First-principles data

[r2SCAN+U+rVV10] RuMnOBr4 (space group P2/m): theoretical least direct gap = 0.86 eV
[HSE] Mg3ZnS4 (space group P-43m): theoretical least direct gap = 4.08 eV, density = 2.51 g/cm³, energy above competing phases = 25 meV/atom
[HSE] RbAuI3 (space group C2/m): theoretical least direct gap = 0.95 eV
[HSE] SrZrO3 (space group P4/mbm): theoretical least direct gap = 5.06 eV
[r²SCAN] HgLi2O2 (space group I4/mmm): theoretical least direct gap = 3.56 eV
[HSE] BeSnF4 (space group P21/m): theoretical least direct gap = 5.83 eV
[r2SCAN+U] Co3B2O6 (space group R3c): theoretical least direct gap = 3.70 eV
[GGA-PBE] NaBH4 (space group Ama2): theoretical least direct gap = 6.29 eV
[HSE] LiZnPS4 (space group I-4): theoretical least direct gap = 4.29 eV
[r2SCANh] AlZnLi3S4 (space group P2_1): theoretical least direct gap = 4.81 eV, density = 2.41 g/cm³, energy above competing phases = 38 meV/atom
[HSE] BiTlCs2F6 (space group Fm-3m): theoretical least direct gap = 3.91 eV
[HSE] Ag2BaGeS4 (space group I-42m): theoretical least direct gap = 2.16 eV
[HSE] Cs2(N3)Br (space group P4/mmm): theoretical least direct gap = 5.17 eV
[HSE] InAgP2Se6 (space group P-31c): theoretical least direct gap = 1.65 eV
[r2SCANh] TaLu2LiO6 (space group R3): theoretical least direct gap = 5.89 eV, density = 8.36 g/cm³, energy above competing phases = 50 meV/atom
[PBE+D3] S4O5F8 (space group P1): theoretical least direct gap = 3.52 eV
[HSE] WBaRa2O6 (space group R-3): theoretical least direct gap = 4.32 eV, density = 8.28 g/cm³
[r2SCAN+rVV10] V2O5H2 (space group C2/m): theoretical least direct gap = 0.28 eV
[HSE] VAgRb2Se4 (space group I-42m): theoretical least direct gap = 1.84 eV
[HSE] BeMgH4 (space group Cmcm): theoretical least direct gap = 4.61 eV, density = 1.16 g/cm³
[HSE] TlNaCs2F6 (space group Fm-3m): theoretical least direct gap = 5.70 eV, density = 5.39 g/cm³, energy above competing phases = -28 meV/atom
[HSE] α-GeSe (space group Pnma): theoretical least direct gap = 1.36 eV [lab value: smallest direct gap = 1.15 eV (single crystal, room-temperature absorption)]
[HSE] MnNaF4 (space group P2_1/c): theoretical least direct gap = 4.23 eV, density = 3.24 g/cm³
[HSE] NaBrF2 (space group R-3m): theoretical least direct gap = 3.13 eV